Task: estimate the r2SCAN result for the Ta-Pb compound Ta3Pb (Pm-3n).
Answer: mean atomic volume 19.1 Å³ per atom

Q: What does r²SCAN+rVV10 give for Li2GeC3Br4 (P-3m1)?
A: The mean atomic volume is 21.9 Å³ per atom.

Q: What does r²SCAN+U give for Na2MoO3(SeO3) (P213)?
A: The mean atomic volume is 14.3 Å³ per atom.
As measured, it has a volume of 14.69 Å³/atom (diffraction).

Q: What does PBE give for the V-Pt compound V2Pt (Cmcm)?
A: The mean atomic volume is 14.5 Å³ per atom.